Computed values

DFT (r2SCAN) predicts that GaIn6P2Sb5 (R3m) (at 1.5 GPa) has a volume of 30.7 A^3/atom.
hybrid DFT (HSE06) gives AlKSe2 (I-42d) a ρ_calc of 3.199 g/cm^3, an average nearest-neighbour interatomic distance of 2.612 angstrom, a cell parameter a of 7.190 angstrom, a lattice constant c of 8.997 angstrom and a mean bond length between the Al site and its 4 nearest neighbours of 2.394 angstrom.
DFT (r2SCAN) predicts that Co4Ni4Pt (I4/mmm) (-1.2% strain applied along the [100] axis) has a density of states within about 0.2 eV of the Fermi energy of 0.824 states/eV per atom, a spin polarization around the Fermi energy of -65.90 %, a maximum local spin moment of 1.955 Bohr magnetons, an E_strain of 1.510 meV/atom and a uniaxial tensile stress (negative in compression) of -3.606 GPa.
PET-MAD-S 1.6 (machine-learned potential) gives AlNb2Sn3 (Fdd2) a Voigt–Reuss–Hill shear modulus of 40.88 GPa, a modulus of elasticity (Hill average) of 105.9 GPa, a Poisson's ratio (Voigt–Reuss–Hill average) of 0.295, a polycrystalline longitudinal sound velocity of 4.411 km/s, a shear sound speed (polycrystalline) of 2.377 km/s and a Debye temperature (elastic) of 283.0 K.
DFT (PBEsol) predicts that Pt2Co4Pd (R3m) (remark: doubtful: the average over energy may be far from the value at the Fermi level itself, and can even change the other way) has a density of states within about 0.2 eV of the Fermi energy of 1.081 states/eV per atom.
PET-OMat-S (machine-learned potential) predicts that Br6CsSbSn (P312) has a bulk modulus K of 9 GPa.
rMS-RPBEl predicts that Pb3Te4Y (Cmmm) has a heat of formation of -0.59 eV atom⁻¹.
SevenNet-0+D3(BJ) (machine-learned potential) predicts that PdS6Ti2 (P-1) has a Voigt–Reuss–Hill shear modulus of 24.86 GPa, a modulus of elasticity (Hill average) of 65.36 GPa and a Poisson's ratio (Voigt–Reuss–Hill average) of 0.315.
DFT (PBEsol) gives Al4CuPt2 (I4/mmm) a lowest zone-centre optic mode frequency (negative when imaginary) of 59.56 cm⁻¹.
In the lab, unstrained TeZn (F-43m) shows a hole mass of 0.68 m_e. AM05 gives TeZn (P6422) (-3% biaxial strain parallel to (10-10)) a hole effective mass (harmonic mean over directions) of 0.088 m₀, an E_strain of 15.25 meV/atom and an avg. in-plane stress (+ = tension) of -3.335 GPa.
DFT (r2SCAN) predicts that Al5As5B2P2 (R3m) has a volume of 19.6 A^3/atom.
LAK predicts that AuNi2Sn (F-43m) (keeping the Ni2CuSn lattice) has a net magnetic moment μ of 0.00 μ_B/atom.
DFT (PBEsol) gives CoAuAgIn (I-4m2) (at 6 GPa) a density of states within about 0.4 eV of the Fermi energy of 0.763 states/eV per atom and a maximum local spin moment of 1.118 Bohr magnetons.
In the lab, Cu2S4SnZn (I-4) at ambient pressure shows a volume of 20.02 Å³/atom (293 K, diffraction). DFT (r2SCAN) predicts that kesterite Cu2S4SnZn (at 16 GPa) has a volume of 17.1 A^3/atom.
DFT-LDA gives KV2S2O (P4/mmm) (+1.6% biaxial strain in the (001) plane) (remark: doubtful: differences from other cells or methods may come from unequal k-meshes, smearings or other settings) a maximum local spin moment of 1.883 Bohr magnetons.
As measured, O4VY (I41/amd) has a C33 of 313.7 GPa (zircon, 300 K, ultrasonic) and a C44 of 48.2 GPa (zircon, 300 K, ultrasonic). As measured, O4VY (I41/amd) has a Poisson's ratio of 0.33 (single crystal, Nd-doped). DFT (PBEsol) gives O4VY (I41/amd) a c33 of 316.2 GPa, a c44 of 45.87 GPa, a Poisson's ratio (Voigt–Reuss–Hill average) of 0.337, a polycrystalline longitudinal sound velocity of 6.927 km/s, a shear sound speed (polycrystalline) of 3.438 km/s and a Debye temperature (elastic) of 486.6 K.
DFT (r2SCAN) gives InMgNiPt (F-43m) (at 6 GPa) a cell parameter a of 6.218 angstrom, a ρ_calc of 10.85 g/cm^3, an average nearest-neighbour interatomic distance of 2.693 angstrom, a shortest In–X distance (X in the first shell) of 2.693 angstrom, a longest center-to-vertex distance in the In coordination polyhedron of 2.693 angstrom and a (V − V0)/V0 of -3.909 %.
r²SCAN+rVV10 gives MoS2Se4Sn2 (P3m1) (at 6 GPa) a density of states within about 0.2 eV of the Fermi energy of 0.146 states/eV per atom.
rVV10 gives BiS4Ta (P2/m) a volume of 24.0 A^3/atom.
MACE-MPA-0 (machine-learned potential) gives NpSe2 (P4/nmm) a bulk modulus K of 73 GPa.
DFT (r2SCAN) gives Ag3CdY4 (P4/mmm) a density of states within about 0.2 eV of the Fermi energy of 0.632 states/eV per atom.
CAM-B3LYP predicts that CdHgTe4Zn2 (Pm) has a theoretical Eg^dir of 3.730 eV.
DFT (PBEsol) predicts that Mn2Co3Al (Cmmm) (-1% uniaxial strain along [001]) has a net magnetic moment μ of 1.34 μ_B/atom.
DFT-LDA gives TiZr2S5Se (Cm) (-0.75% biaxial strain in the (001) plane) a theoretical bandgap of 0.27 eV.